{"compound": "rock-salt zirconium(IV) carbide(100)", "method": "BEEF-vdW, on RPBE's structures", "O adsorption energy (BEEF-vdW) [eV]": -0.34}
{"compound": "Cu8GeS6", "space_group": "Pmn21", "method": "HSE06 hybrid DFT", "net magnetic moment μ [μB/atom]": 0.0}
{"compound": "ZrNb2Fe9", "space_group": "R-3m", "system": "(02-21) surface", "method": "r2SCAN meta-GGA", "E_surf [J m⁻²]": 2.5}
{"compound": "Sr8Cu15AuO16", "space_group": "C2/m, #12", "system": "no spin", "method": "HSE06 hybrid DFT", "volumetric mass density [g/cm^3]": 5.84}
{"compound": "In2Ga4O9(0001)", "space_group": "P-3c1, #165", "method": "GGA-PBEsol", "E_surf [J m⁻²]": 1.1}
{"compound": "LaCO", "space_group": "C2/m, #12", "method": "HSE06 hybrid DFT", "net magnetic moment μ [μB/atom]": 0.0}
{"compound": "BaCu2GeS4", "space_group": "P3121", "method": "r2SCAN meta-GGA", "remark": "another defect is cheaper", "formation energy of the most stable exchange antisite pair [eV]": 2.52}
{"compound": "ilmenite-type magnesium titanium trioxide(10-17)", "method": "r2SCAN+rVV10", "E_surf [J m⁻²]": 1.4}
{"compound": "Tb3PSe2(010)", "space_group": "Immm, #71", "method": "RPBE", "RPBE-calculated nitrogen adsorption energy ΔE_N* [eV]": 0.21}
{"compound": "Tm5Ni2Bi", "space_group": "I4/mcm, #140", "method": "r2SCAN meta-GGA", "volumetric mass density [g/cm^3]": 10.32, "energy relative to the most stable decomposition products [meV/atom]": 14, "electronic DOS g(EF) [per eV per atom]": 0.87}
{"compound": "Nb3Ge2", "space_group": "P4/mbm", "method": "r2SCAN meta-GGA", "formation energy per atom [eV/atom]": -0.5}
{"compound": "ZrCu2Zn", "space_group": "Fm-3m, #225", "method": "r2SCAN meta-GGA", "volume per atom [A^3/atom]": 15, "measured": "volume = 14.75 Å³/atom (diffraction)"}